With r²SCAN, we obtain for IrAg3 in Cmmm (at 4 GPa) a computed electronic band gap of 0.00 eV.

Calculations on ScAlN2 (scandium aluminum nitride) in P4/mmm (+1% [100] uniaxial strain) with WC yield a computed minimum vertical band gap of 0.594 eV.

Calculations on C54 Si2Ti (under biaxial strain of +2.4% in the (001) plane) with PBEsol yield an electronic density of states near the Fermi level (within about 0.2 eV) of 0.373 states/eV per atom.

Calculations on CSi7 in Amm2 with r²SCAN yield an electronic density of states near the Fermi level (within about 0.2 eV) of 0.069 states/eV per atom.

With GLLB-SC, we obtain for GeSSeSn in Pm a computed minimum vertical band gap of 1.378 eV.

Calculations on marcasite-type RuSb2 (biaxially strained by +2.4% in the (001) plane, cell otherwise fixed) with PET-MAD-S 1.6+D3(BJ) (machine-learned potential) yield a wavenumber of the lowest-lying optical phonon at the Brillouin zone centre (negative if imaginary) of 89.66 cm-1.

With PBE0@PBE, we obtain for Mg3CdZn2O6 (magnesium cadmium zinc oxide) in Cm (under biaxial strain of -1% in the (001) plane) a computed minimum vertical band gap of 3.649 eV.

Calculations on C3Si3Sn2 in P3m1 with MACE-MPA-0 (machine-learned potential) yield an atomic volume of 16.3 A^3/atom.

With PBE0, we obtain for 2H-S2Sn (+4.5% shear, axes [11-20] and [1-100]) a computed minimum vertical band gap of 3.155 eV. Experimentally, unstrained S2Sn (P-3m1) has a smallest direct gap of 2.88 eV (optical measurement).

Calculations on In3P2Sb in P3m1 (under biaxial strain of +2% in the (0001) plane) with PBEsol yield an atomic volume of 28.9 A^3/atom.

With r²SCAN, we obtain for Sc2TiFeO6 (scandium titanium iron oxide) in Amm2 (remark: doubtful) a CBM effective mass of 1.61 mₑ.

Calculations on AsNb4P3 in C2 with PBE yield an atomic volume of 16.4 A^3/atom.

Calculations on Mn2SSe in P3m1 with PW91 (remark: not the ground state) yield an atomic volume of 24.1 A^3/atom.

Calculations on Ba3In2O6 (barium indium oxide) in I4/mmm (under biaxial strain of -2.4% in the (100) plane) with PBEsol yield a mass density of 6.578 g/cm^3, a ⟨dNN⟩ of 2.231 angstrom, a longest center-to-vertex distance in the Ba coordination polyhedron of 2.755 angstrom and an out-of-plane strain ε⊥ for the (100) orientation of 2.593 %.

With PBEsol, we obtain for a sheet of ScBiTa2O4S4 (remark: doubtful) a CBM effective mass of 0.88 mₑ.

With r²SCAN, we obtain for As3Nb4P in C2 (biaxially strained by +1.6% in the (010) plane, cell otherwise fixed) a ⟨dNN⟩ of 2.612 angstrom, a shortest bond length from Nb to its first coordination sphere of 2.580 angstrom and a longest center-to-vertex distance in the Nb coordination polyhedron of 2.667 angstrom.

With SevenNet-l3i5 (machine-learned potential), we obtain for a sheet of Sb2SeTe2 (-0.5% biaxial strain in its plane) a strain energy of 0.266 meV/atom and a mean normal membrane stress (tension positive) of -0.281 N/m.

Calculations on SnSi9 (tin silicide) in I-4m2 (+1% [001] uniaxial strain) with LAK yield a strain energy of 0.845 meV/atom and an applied uniaxial stress (σ > 0 for tension) of 1.310 GPa.

With LDA, we obtain for Al2AsSb in P3m1 an elastic modulus C13 of 32.97 GPa, an elastic modulus C33 of 132.1 GPa, an elastic modulus C44 of 26.10 GPa, a Poisson's ratio (Voigt–Reuss–Hill average) of 0.280, an empirical Vickers hardness estimate of 4.950 GPa and a polycrystalline P-wave velocity of 5.130 km s⁻¹.

With r²SCAN, we obtain for Sc3GaO6 in R3 (-3% biaxial strain in the (11-20) plane) a strain energy of 20.93 meV/atom and a mean biaxial stress (tension positive) of -10.02 GPa.

With r²SCAN, we obtain for CuAu-ordered GaInSb2 (+0.8% [100] uniaxial strain) (remark: doubtful: the gap is so narrow that the bands may be crossed or inverted) a computed minimum vertical band gap of 0.034 eV. In experiments on unstrained Ga0.5In0.5Sb (alloy, F-43m), the band gap is 0.34 eV.

Calculations on RbLiTa2O6 (rubidium lithium tantalum oxide) in Amm2 (lattice fixed to that of KLiTa2O6) with PBE yield a computed minimum vertical band gap of 2.823 eV.

With PET-MAD-S 1.6+D3(BJ) (machine-learned potential), we obtain for a two-dimensional (2D) nanosheet of I2SSb2Se (biaxially strained in plane by +1.5%) a strain energy of 1.162 meV/atom and a mean normal membrane stress (tension positive) of 0.383 N/m.

With PBEsol, we obtain for the Th-Fe-Al compound ThFe4Al8 in I4/mmm a vt (polycrystal) of 3.982 km s⁻¹ and an elastic-constant Debye temperature TD of 537.2 K.